| Crystal | Space group | System | Theory | Remark | Result | measured |
|---|---|---|---|---|---|---|
| trigonal Ge2Ni5Ru3Si2 | P3m1 | ε_biax = +0.8% in the (0001) plane | PBEsol | - | lattice parameter a 4.028 Å; length of lattice vector c 10.25 Å; density 9.204 g/cc; average nearest-neighbour interatomic distance 2.403 Å; shortest bond length from Ru to its first coordination sphere 2.396 Å; maximum first-shell Ru–neighbour separation r_max 2.883 Å | - |
| triclinic AlGa4In2ScSe12 | P1 | ε_biax = +1.5% in the (010) plane | PBEsol0 | doubtful: it includes the strain energy of another functional's geometry | E_strained − E_unstrained 2.974 meV/atom | - |
| tetragonal Al2GaN4Y | P-42m | - | PBE | - | volume per atom 12.8 A^3/atom | - |
| RbO3Cl | R3m | +1.6% uniaxial strain along [1-100] | GW (G0W0 from PBE) | - | computed bandgap 8.47 eV | - |
| MgLa2S4 | Fd-3m | at 1.5 GPa | PET-OMat-S (machine-learned potential) | - | volume per atom 27.6 A^3/atom | - |
| MgZnO2 | P-6m2 | -1.5% biaxial strain in the (10-10) plane | GW (G0W0 from LDA) | - | computed bandgap 3.36 eV | MgZnO2 (alloy, P63mc): band gap 4.5 eV (film) |
| orthorhombic AuSbSn8 | C222 | pressure: 8 GPa | r²SCAN | - | volume per atom 24.5 A^3/atom | - |
| monoclinic Ge2IrPt3Si2 | Pm | - | PBEsol | - | N(E) within ~0.2 eV of E_F 0.249 states/eV per atom | - |